Q: What does PBE give for CoNi3Si8 [Pm-3m] (+4.5% shear strain between [001] and [110]) (remark: doubtful)?
A: The density of states N(E) averaged over approximately E_F ± 0.4 eV is 0.200 states/eV per atom.

Q: What does PBE give for Re9Cr2VB4 [Amm2, #38]?
A: The formation enthalpy is -0.24 eV per atom.

Q: What does PBE give for SnNi5Tb [P6_3/mmc, #194]?
A: The lattice constant a is 4.868 angstrom and the cell parameter along the c axis is 19.54 angstrom.

Task: estimate the PBE result for ordered LiTa0.5Nb0.5O3 [R3, #146] (+1.5% shear strain between [11-20] and [0001]).
Answer: hole effective mass (harmonic mean over directions) 1.973 m_e, energy relative to the unstrained structure 0.490 meV atom⁻¹ and shearing stress 0.967 GPa

Q: What does PBE+D3(BJ) give for InGaN2 [R3m]?
A: The calculated electronic band gap is 0.17 eV.
As measured, In0.5Ga0.5N (alloy, wurtzite, P63mc) has a band gap of 1.75 eV (film, 295 K, optical absorption).

Q: What does r2SCAN+D3(BJ) give for fcc Au (-1.6% uniaxial strain along [001])?
A: The calculated electronic band gap is 0.00 eV.
Experimentally, unstrained Au (Fm-3m) has a band gap of 0 eV (a metal, no gap).

Task: estimate the PBE result for Ba2Mn3As2O2 [I4/mmm] (remark: not the ground state).
Answer: magnetic moment 0.77 Bohr magnetons per atom

Task: estimate the TPSS result for Al4CuRu [P4/mmm, #123].
Answer: density of states N(E) averaged over approximately E_F ± 0.2 eV 0.342 states/eV per atom

Task: estimate the PBE result for Bi2LaLi [P4/nmm, #129] (+0.75% uniaxial strain along [110]).
Answer: mean atomic volume 28.7 Å³ per atom

Task: estimate the LDA result for GeCdSeTe [P-6m2, #187] (on the lattice of GeZnSeTe).
Answer: density of states N(E) averaged over approximately E_F ± 0.2 eV 0.582 states/eV per atom

Task: estimate the PBE result for Cd3In [Pm-3m, #221] (on the lattice of NbCd3).
Answer: calculated electronic band gap 0.00 eV

Q: What does LDA give for SnCdTe2 [P4/nmm] (at 4 GPa)?
A: The DOS at the Fermi level is 0.287 states/eV per atom.

Q: What does PBEsol give for Cd3BeO4 [I-42m, #121]?
A: The ρ_calc is 6.471 g/cm3, the mean nearest-neighbour distance is 1.867 angstrom, the lattice constant a is 4.767 angstrom, the cell parameter along the c axis is 9.264 angstrom and the average of the 4 shortest interatomic distances from the Cd site is 2.200 angstrom.

Task: estimate the rev-vdW-DF2 result for PtSn3Se8 [P-3m1, #164] (-1% biaxial strain in the (0001) plane).
Answer: strain component in the direction normal to (0001) 1.367 %

Q: What does r2SCAN+SOC give for Ti2Al3C4 [P63/mmc] (remark: doubtful: it includes the strain energy of another functional's geometry)?
A: The formation enthalpy is -0.57 eV per atom.

Task: estimate the LDA result for AlGaNAs [Pmm2, #25] (+2.25% biaxial strain in the (001) plane).
Answer: density of states N(E) averaged over approximately E_F ± 0.2 eV 0.132 states/eV per atom

Q: What does PBE give for TaGaBa4O8 [C2/m, #12] (+2.4% uniaxial strain along [100])?
A: The calculated electronic band gap is 3.17 eV.

Q: What does PBEsol give for C15 Ni2Zr?
A: The ρ_calc is 8.533 g/cm3, the mean nearest-neighbour distance is 2.570 angstrom, the lattice constant a is 6.874 angstrom and the average of the 6 shortest interatomic distances from the Ni site is 2.430 angstrom.
In experiments on it, a = 6.902 Å (C15, X-ray diffraction).

Task: estimate the PBE+D3(BJ) result for B4N3P [Pmm2, #25] (remark: doubtful).
Answer: hole effective mass (harmonic mean over directions) 0.448 m_e

Task: estimate the PBEsol result for TiMoCN [P4/mmm, #123].
Answer: density of states N(E) averaged over approximately E_F ± 0.2 eV 0.491 states/eV per atom and average band velocity magnitude at E_F 6.339 10⁵ m/s

Q: What does PBE+D3(BJ) give for CdPbO2 [P4mm]?
A: The ρ_calc is 8.229 g/cm3, the mean nearest-neighbour distance is 2.268 angstrom, the lattice constant a is 4.268 angstrom and the average of the 4 shortest interatomic distances from the Pb site is 2.407 angstrom.

Q: What does PET-OMAD-S+D3(BJ) (machine-learned potential) give for MoW2Si6 [C222, #21] (-1% biaxial strain in the (001) plane)?
A: The lowest Γ-point phonon frequency excluding acoustic modes (imaginary reported as negative) is 153.1 cm-1.

Q: What does PBEsol give for MnCl2 [C2/m, #12] (-1% biaxial strain in the (001) plane)?
A: The magnetic moment is 0.00 Bohr magnetons per atom.

Task: estimate the HSE06@PBE result for a sheet of InGaS2 (remark: doubtful).
Answer: electron affinity (EA) 3.76 eV

Q: What does LDA give for AlCd3 [P4/mmm, #123] (remark: doubtful)?
A: The average band velocity magnitude at E_F is 12.97 10⁵ m/s.

Task: estimate the r2SCAN+rVV10 result for InScSi2O7 [C2/m, #12].
Answer: electron band mass 0.49 m_e

Q: What does PBEsol give for AlB3P4 [P-43m, #215] (+1.5% uniaxial strain along [111]) (remark: doubtful)?
A: The average high-frequency dielectric constant is 10.11.

Task: estimate the r2SCAN+D3(BJ) result for a nanosheet of CdI2.
Answer: electron affinity (EA) 3.72 eV

Task: estimate the revPBE result for LuS [P6_3/mmc, #194].
Answer: density of states N(E) averaged over approximately E_F ± 0.2 eV 0.578 states/eV per atom and average band velocity magnitude at E_F 4.688 10⁵ m/s

Task: estimate the LDA result for ordered In0.5Ga0.5P0.5As0.5 [Pmm2, #25].
Answer: lowest Γ-point phonon frequency excluding acoustic modes (imaginary reported as negative) 67.74 cm-1

Task: estimate the PET-OMat-S (machine-learned potential) result for MgSiP2 [Pna2_1, #33].
Answer: formation enthalpy -0.43 eV per atom

Task: estimate the PBEsol result for PdCs2As2 [Cmcm, #63] (remark: without LO-TO splitting).
Answer: highest-frequency Γ mode without LO–TO splitting 283 cm-1